Calculated properties

monoclinic TaSbO in P21/c | r2SCAN meta-GGA | V/N: 17.8 Å³/atom
rhombohedral ZnPtH6 in R-3 | r2SCAN meta-GGA | ρ: 6.476 g/cm³ | mean nearest-neighbour distance: 1.659 Å | unit-cell parameter a: 4.510 Å | cell length c: 11.64 Å | average nearest-neighbor distance at the 6-coordinate Zn site: 1.810 Å
hexagonal MgSnS2 in P63mc | rVV10 (remark: without LO-TO splitting) | highest phonon wavenumber at q = 0 (without LO–TO splitting): 365 cm^-1
TaGe2 in Fddd | r2SCAN meta-GGA | density of states within about 0.2 eV of the Fermi energy: 0.301 states/eV per atom
tetragonal LaNiZnGe2 in I-4m2 | DFT (PBEsol) | ΔHf: -0.65 eV per atom
tetragonal Ti4NbCo in P4/mmm, +2.25% shear strain between [001] and [100] | HSEsol | net magnetization: 0.10 μB per atom
orthorhombic VFeRhPt in Pmmm, +1% uniaxial strain along [001] | DFT (PBEsol) (remark: doubtful; without LO-TO splitting) | highest phonon wavenumber at q = 0 (without LO–TO splitting): 230 cm^-1
hexagonal WRu3 in P63/mmc | r2SCAN meta-GGA | unit-cell parameter a: 5.469 Å | cell length c: 4.338 Å | ρ: 14.39 g/cm³ | mean nearest-neighbour distance: 2.683 Å | smallest separation between any tungsten atom and another atom: 2.683 Å
Nb2MoNi in P4/mmm | r2SCAN meta-GGA | ρ: 9.098 g/cm³ | mean nearest-neighbour distance: 2.717 Å | unit-cell parameter a: 3.220 Å | cell length c: 5.993 Å | average nearest-neighbor distance at the 14-coordinate Ni site: 2.896 Å
rhombohedral Nb5W2 in R-3m | PET-OMAD-S (machine-learned potential) | ΔHf: -0.02 eV per atom
orthorhombic BaMg2Au in Cmcm | r2SCAN meta-GGA (remark: without LO-TO splitting) | highest phonon wavenumber at q = 0 (without LO–TO splitting): 238 cm^-1
orthorhombic TaRuNiCu in Pmmm | MACE-MPA-0 (machine-learned potential) | arithmetic mean of the Voigt and Reuss shear moduli: 96.00 GPa | VRH-averaged elastic modulus E: 254.0 GPa | ν_VRH: 0.323 | speed of sound (longitudinal, polycrystalline): 5.435 km s⁻¹ | shear sound speed (polycrystalline): 2.778 km s⁻¹ | Debye temperature from elastic constants: 389.2 K
orthorhombic RuCuAl in Fmmm | SevenNet-0 (machine-learned potential) (remark: doubtful: it relaxed to a cell whose proportions differ from the given one's by over 8%) | V/N: 13.9 Å³/atom
rhombohedral BaSrCl4 in R-3m | DFT-LDA | hole effective mass mh* harmonically averaged over directions: 1.205 m₀
triclinic In2AlGaS4 in P1 | HSE06 hybrid DFT | calculated smallest direct gap: 2.049 eV | hole effective mass mh* harmonically averaged over directions: 0.399 m₀
AgCuAl4 in P4/mmm | LDA (VWN) | density of states within about 0.2 eV of the Fermi energy: 0.262 states/eV per atom
tetragonal ScCoFeGe2 in I-4m2, -2.25% biaxial strain in the (001) plane | r2SCAN meta-GGA | density of states within about 0.2 eV of the Fermi energy: 0.623 states/eV per atom | E(ε) − E(0): 12.36 meV per atom | ⟨σ∥⟩ (tension positive): -5.873 GPa
cubic Cr2Ni in Fd-3m, on the lattice of Cr2Ir | DFT (PBEsol) | density of states within about 0.2 eV of the Fermi energy: 1.073 states/eV per atom | highest spin moment of any atom: 0.000 μB
tetragonal Ru3RhSn8 in P422 | r2SCAN meta-GGA | V/N: 19.6 Å³/atom
monoclinic La4NAsSb2 in P2/m | HSE06 hybrid DFT | density of states within about 0.2 eV of the Fermi energy: 0.093 states/eV per atom
tetragonal Ba3SiSe5 in I4/mcm | MACE-MPA-0 (machine-learned potential) | elastic stiffness c44: 23.78 GPa | ν_VRH: 0.301 | speed of sound (longitudinal, polycrystalline): 3.362 km s⁻¹ | shear sound speed (polycrystalline): 1.794 km s⁻¹ | Debye temperature from elastic constants: 190.0 K
2H-MoTe2 in P63/mmc, -1.5% uniaxial strain along [0001], other dimensions held | r2SCAN+rVV10 | E(ε) − E(0): 1.002 meV per atom | uniaxial stress (tension positive): -0.740 GPa
ScZrRuPt in F-43m | r2SCAN+SOC | calculated energy gap: 0.00 eV
2H-WS2 in P63/mmc, -3% uniaxial strain along [1-100] | r2SCAN+D3(BJ) | V/N: 17.6 Å³/atom [measured: unstrained WS2 (P63/mmc): volume 17.68 Å³/atom (diffraction)]